Calculated properties

Within r2SCAN, CsSr₂H₅ in No. 140 is found to have a volumetric mass density of 3.07 g/cm³, an energy relative to the most stable decomposition products of 56 meV atom⁻¹ and an atomisation energy per atom of 2.50 eV per atom.

Na₂Ba(O₂)₂ in No. 12 was studied in r2SCAN (remark: the crystal is unstable), where its energy cost of O₂ loss equals 1.09 eV per molecule.

Within r2SCAN+U, LiMoO₂ in No. 12 is found to have a volumetric mass density of 5.49 g/cm³ and an energy relative to the most stable decomposition products of -37 meV atom⁻¹.

Within r2SCAN, Sr₃FeO₄Cl in No. 129 is found to have a V/N of 16 Å^3/atom.

Fe₃Zn in No. 123 was studied in r2SCAN, where its V/N equals 12 Å^3/atom.

Experimentally, Al4SiC4 (P63mc) has a volume of 11.20 Å³/atom (298 K, diffraction). Within LDA, Al₄SiC₄ in No. 186 (compare: mixture) is found to have a V_LDA of 10.96 Å^3/atom and a LDA-calculated formation enthalpy ΔHf at 0 K of -0.125 eV per atom.

NaMn2PN4 in I-42m was studied in r2SCAN, where its volumetric mass density equals 4.34 g/cm³, its energy relative to the most stable decomposition products equals 103 meV atom⁻¹ and its atomisation energy per atom equals 4.35 eV per atom.

PdCrO₂ delafossite was studied in r2SCAN+U, where its V/N equals 11 Å^3/atom.

cubic Laves phase EuPt₂ was studied in PBE, where its E_form equals -1.0 eV per atom.

KAlP₂S₆ in No. 149 was studied in HSE06, where its calculated band-gap energy equals 3.4 eV.

Within r2SCAN, Ca₃LaSbTe₃ in No. 123 is found to have a V/N of 33 Å^3/atom.

Gd₂SiO in No. 166 was studied in r2SCAN, where its highest magnetic moment on any atom equals 7.01 μ_B, its spontaneous magnetization equals 0.00 T, its modulus of the electron spin polarization P(EF) equals 0.0 % and its min(E_non-FM) − EFM equals -28 meV per magnetic atom.

Within r2SCAN+U, Cs₂MgMnF₆ in No. 186 is found to have a volumetric mass density of 4.61 g/cm³ and an energy relative to the most stable decomposition products of 11 meV atom⁻¹.

Within PBE, NiMn2O6 in P-31m is found to have an E_form of -1.3 eV per atom.

Within r2SCAN+rVV10, PbHg₃Br₅ in No. 139 is found to have a V/N of 31 Å^3/atom.

yttrium(III) telluride in No. 115 was studied in r2SCAN, where its volumetric mass density equals 5.87 g/cm³, its energy relative to the most stable decomposition products equals 65 meV atom⁻¹ and its atomisation energy per atom equals 4.64 eV per atom.